{"formula": "Ag2HgGeS2Se2", "sg": "Fmm2", "xc": "HSE06", "volume per atom [Å3/atom]": 25}
{"formula": "Sc2RuIn", "sg": "P4/mmm", "case": "at 1 GPa", "xc": "PBEsol", "lowest zone-center optical phonon frequency (negative if imaginary) [1/cm]": 109.8}
{"formula": "Au5Cu", "sg": "P-62m", "xc": "HSEsol", "D(E) averaged from about 0.2 eV below to about 0.2 eV above EF [states/eV per atom]": 0.251}
{"formula": "LaAlO3", "sg": "P6_3/mmc", "xc": "PBEsol", "volume per atom [Å3/atom]": 13, "observed": "LaAlO3 (Pm-3m): volume = 11.11 Å³/atom (diffraction)"}